Calculated properties

In the lab, unstrained Ag2Te (P21/c) shows a volume of 22.56 Å³/atom (297 K, diffraction). SevenNet-l3i5 (machine-learned potential) predicts that beta-silver telluride (P2_1/c, No. 14) ((001) biaxial strain, ε = -1.5%) has an atomic volume of 23.3 Å3/atom. DFT (PBE) predicts that Fe3Al (Fm-3m) has an atomic volume of 11.8 Å3/atom. PET-OMat-S (machine-learned potential) predicts that NbZr2O6 (P-3m1, No. 164) ((11-20) biaxial strain, ε = -1%) has an atomic volume of 10.9 Å3/atom. DFT (PBE) predicts that AuPO2 (R-3m) has an atomic volume of 13.4 Å3/atom. DFT-LDA predicts that In5GaNAs5 (Cm, No. 8) (uniaxial strain ∥ [001]: +1.5%) has an atomic volume of 24.5 Å3/atom. DFT (PBEsol) gives Au3Ag2Sn (C2/m, No. 12) ((001) biaxial strain, ε = -1.2%) an atomic volume of 17.6 Å3/atom. GFN1-xTB (tight binding) predicts that Ga2AlInAs3Sb (Pmm2, No. 25) ((010) biaxial strain, ε = -4.5%) has an atomic volume of 23.6 Å3/atom. In experiments on IrSn2 (Fm-3m), the volume is 21.22 Å³/atom (diffraction). rSCAN predicts that IrSn2 (Fm-3m, No. 225) has an atomic volume of 21.5 Å3/atom.